Simulation summary

HSE06 predicts that an ultrathin sheet of AsSbSe$_{2}$Te (remark: doubtful) has an electron affinity of 4.74 eV.

MACE-MPA-0 (machine-learned potential) predicts that MgCdGe$_{2}$O$_{6}$ in R3 has a formation energy of -1.92 eV per atom.

PBEsol gives beta-tin a density of states within about 0.2 eV of the Fermi level of 0.467 states/eV per atom and a mean Fermi velocity of 12.91 10⁵ m/s.

PET-MAD-S 1.6 (machine-learned potential) gives MgCu3S2Se2 in P3m1 an elastic constant C44 of 14.22 GPa, a Poisson's ratio (Hill average) of 0.390, a longitudinal speed of sound in a polycrystal of 4.609 km/s, a transverse speed of sound in a polycrystal of 1.954 km/s and an elastic Debye temperature of 242.7 K.

PET-OMAD-S (machine-learned potential) predicts that TaNb3N4 in P-6m2 (+1.5% uniaxial strain along [0001]) has a volume of 10.8 Å³ per atom.

revPBE gives Fe$_{2}$RuNiB$_{2}$ in Fmm2 a magnetic moment of 0.81 μB per atom.

r2SCAN predicts that Ag$_{6}$InSn in Pmm2 ((100) biaxial strain, ε$_{∥}$ = +1.5%, ε$_{⊥}$ = 0) has a density of states within about 0.2 eV of the Fermi level of 0.295 states/eV per atom.

PBEsol gives BST50 in Amm2 (remark: without LO-TO splitting) a highest zone-center phonon of 761 cm⁻¹.

r2SCAN predicts that AgCuIn in I4mm (uniaxial strain ε = +0.5% along [001]) has a volume of 16.9 Å³ per atom.

PBE+D3(BJ) gives Hf2ZrSe4Te2 in C2/m (+1.2% biaxial strain in the (100) plane) (remark: doubtful) a density of states within about 0.2 eV of the Fermi level of 0.153 states/eV per atom.

SevenNet-l3i5 (machine-learned potential) predicts that Ba$_{2}$SrZr$_{3}$O$_{9}$ in Amm2 has a volume of 15.2 Å³ per atom.

r²SCAN+D3(BJ) predicts that W$_{2}$Ta$_{2}$Se$_{7}$Te in Pm has a density of states within about 0.4 eV of the Fermi level of 0.398 states/eV per atom.

optB88-vdW gives cubic zirconium nitride a volume of 12.3 Å³ per atom. As measured, it has a volume of 11.99 Å³/atom (diffraction).

GW (G₀W₀@LDA) gives 2H-tungsten disulfide in P6$_{3}$/mmc a theoretical band gap of 1.46 eV. Experimentally, it has a band gap of 1.3 eV (approximate).

PBE+D3(BJ) gives HfSnSe$_{3}$Te in Cm ((100) in-plane biaxial strain of +3%) a longest distance from Hf to its first shell of neighbours of 2.969 Å and a strain normal to the (100) plane of -3.601 %.

PBE gives TaNiGa$_{2}$ in I4/mmm a density of states within about 0.2 eV of the Fermi level of 1.308 states/eV per atom and a mean Fermi velocity of 2.171 10⁵ m/s.

LAK predicts that WC-type NbN in P-6m2 has a density of states within about 0.2 eV of the Fermi level of 0.071 states/eV per atom.

PBE predicts that Li$_{2}$TaSbO$_{6}$ in R3 (under 12 GPa) has a lattice constant a of 5.040 Å, a lattice constant c of 13.56 Å, a density of 6.891 g/cm³, a mean distance to the nearest neighbour of 1.928 Å, a shortest distance from Sb to its first shell of neighbours of 1.952 Å and a longest distance from Sb to its first shell of neighbours of 2.003 Å.

PBE predicts that CoZnO$_{2}$ in R$\bar{3}$m (starting from the R$\bar{3}$m structure) (remark: not the ground state) has a formation energy of -0.92 eV per atom.

MACE-MPA-0 (machine-learned potential) predicts that Mn$_{2}$Co$_{4}$GaSi in R$\bar{3}$m has a bulk modulus of 186 GPa.

MACE-MPA-0 (machine-learned potential) predicts that CsCl-type CaPd in Pm$\bar{3}$m has a volume of 21.9 Å³ per atom.

PBE predicts that AlN in Fm-3m (-4.5% biaxial strain in the (110) plane, other dimensions held) (remark: without LO-TO splitting) has a highest zone-center phonon of 626 cm⁻¹. Measurements on AlN (F-43m) find a highest zone-centre phonon of 646 cm⁻¹ (film, infrared spectroscopic ellipsometry).

WC predicts that mercury telluride in F$\bar{4}$3m (remark: doubtful) has a shear modulus (Hill average) of 13.43 GPa, a Young's modulus (Hill average) of 36.40 GPa, an elastic constant C11 of 51.79 GPa, an elastic constant C12 of 36.90 GPa, an elastic constant C44 of 19.94 GPa and a Poisson's ratio (Hill average) of 0.355. In experiments on it, the shear modulus is 14.6 GPa (290 K, Hill average from single-crystal stiffnesses), the Young's modulus is 39.4 GPa (290 K, Hill average from single-crystal stiffnesses), the C11 is 54.8 GPa (zincblende, 290 K), the C12 is 41.5 GPa, the C44 is 20.4 GPa (single crystal, 290 K) and the Poisson's ratio is 0.344 (isotropic average of measured elastic constants).

PBEsol gives tetragonal strontium stannate in I4/mcm (under 2.5 GPa) a volume of 13.1 Å³ per atom. Experiment gives SrSnO3 (Pnma) at ambient pressure a volume of 13.13 Å³/atom (diffraction).